Calculated properties

With PET-OMat-S (machine-learned potential), we obtain for BaCuGaH6 (F-43m) (remark: without LO-TO splitting) a top optical phonon of 1029 cm-1.
Calculations on Pt2GeSi2 (No. 139) with MACE-MPA-0 (machine-learned potential) (remark: doubtful: it relaxed to a cell whose proportions differ from the given one's by over 8%; without LO-TO splitting) yield a top optical phonon of 422 cm-1.
With MACE-MPA-0 (machine-learned potential), we obtain for BSb3As4 (No. 38) (remark: doubtful: it relaxed to a cell whose proportions differ from the given one's by over 8%; without LO-TO splitting) a top optical phonon of 450 cm-1.
Calculations on SrFeCO2 (No. 123) with SevenNet-l3i5 (machine-learned potential) (remark: without LO-TO splitting) yield a top optical phonon of 410 cm-1.
With DFT-PBEsol, we obtain for sodium oxide (No. 224) (remark: without LO-TO splitting) a top optical phonon of 431 cm-1.
With PET-OMAD-S (machine-learned potential), we obtain for tetragonal WSi2 (I4/mmm) (-0.75% uniaxial strain along [100]) (remark: without LO-TO splitting) a top optical phonon of 425 cm-1. When WSi2 (I4/mmm) is measured, the highest zone-centre phonon is 450 cm⁻¹ (film, Raman scattering).
With DFT-PBEsol, we obtain for B4AsN3 (No. 215) (remark: without LO-TO splitting) a top optical phonon of 1139 cm-1.
Calculations on C15 YIr2 (No. 227) (-0.5% biaxial strain in the (001) plane) with MACE-MPA-0 (machine-learned potential) (remark: without LO-TO splitting) yield a top optical phonon of 222 cm-1.
With PET-OMat-S (machine-learned potential), we obtain for CaMn2SbBi (No. 156) (remark: without LO-TO splitting) a top optical phonon of 190 cm-1.
With DFT (LDA), we obtain for CdMgSe2 (No. 156) (remark: doubtful; without LO-TO splitting) a top optical phonon of 273 cm-1.
Calculations on SnGe (No. 216) (-1.5% biaxial strain in the (001) plane) with PET-OMAD-S (machine-learned potential) (remark: without LO-TO splitting) yield a top optical phonon of 232 cm-1.
With DFT-r2SCAN, we obtain for LiAl (Fd-3m) (on the lattice of LiIn) (remark: without LO-TO splitting) a top optical phonon of 276 cm-1.